Na$_{2}$O (No. 225) was studied in r²SCAN, where its ρ equals 2.498 g/cm3, its mean NN distance equals 2.374 Å, its unit-cell edge length a equals 5.483 Å and its ⟨d$_{NN}$⟩ (Na site, 4-fold coordination) equals 2.374 Å. In experiments on it, the density is 2.36 g/cm³ and a = 5.55 Å (295 K).
VCuPd$_{2}$ (No. 123) was studied in HSE06, where its density of states within about 0.4 eV of the Fermi energy equals 0.626 states/eV per atom and its Γ-point frequency of the computational cell's topmost phonon branch equals 263.3 cm^-1.
Y$_{6}$Pd$_{2}$LiAg$_{3}$ (No. 107) was studied in SCAN (remark: doubtful: it includes the strain energy of another functional's geometry), where its E$_{form}$ equals -0.55 eV per atom.
Within LDA, Li$_{3}$SbSe$_{2}$S$_{2}$ (No. 42) (remark: doubtful) is found to have an average electron effective mass of 0.65 mₑ.
Within r²SCAN, CdHg$_{3}$Se$_{3}$Te (No. 8) is found to have a volume per atom of 30.9 Å^3/atom.
Sn2GePb5 (Cmm2) (+2% biaxial strain in the (001) plane) was studied in AM05, where its density of states within about 0.2 eV of the Fermi energy equals 0.233 states/eV per atom, its strain-induced change in total energy equals 3.373 meV per atom and its mean in-plane normal stress in the tension-positive convention equals 0.724 GPa.
MgInAlO$_{4}$ (No. 160) was studied in r²SCAN, where its volume per atom equals 11.1 Å^3/atom.
Ag$_{2}$PbO$_{2}$ (No. 15) ((010) biaxial strain, ε = +1.2%) was studied in HSE06, where its calculated E$_{gap}$ equals 2.32 eV.